First-principles data

hexagonal La2BeSb2S (space group P-6m2, hexagonal)
functional: r²SCAN
volume per atom: 34.9 A^3/atom

rhombohedral PdCo (space group R-3m, rhombohedral), +0.75% uniaxial deformation along [0001]
functional: GGA-PBEsol
near-Fermi-level density of states (DOS, window half-width ≈ 0.2 eV): 1.163 states/eV per atom
⟨vF⟩: 3.406 10⁵ m/s
degree of spin polarisation around EF: -74.23 %
largest local spin magnetic moment μ_spin: 1.968 μ_B
experimental value: unstrained Co0.5Pd0.5 (alloy, Fm-3m): ordered moment = 1.97 μB (for Co, magnetic diffuse neutron scattering)